Crystal, Symmetry, Case, experiment, Theory, Remark, Result
tin–tellurium neutral-atom pair in isolation, -, "lowest electronic state found, classical scattering, repulsive part of the potential, Te projectile on a stationary Sn target, lab-frame energy", -, scalar-relativistic r²SCAN, not checked against measurements, nuclear stopping cross section at 207 eV 584 eV Å²; nuclear stopping cross section at 622 eV 1140 eV Å²; nuclear stopping cross section at 2075 eV 2170 eV Å²; nuclear stopping cross section at 6225 eV 3500 eV Å²
LuPt2Si2, I4/mmm, -, "a = 4.095, c = 9.939 Å (diffraction)", PBEsol, the lattice has imaginary phonons at 295 K in one or more functionals, a 4.0955 Å; unit-cell edge length c 9.8115 Å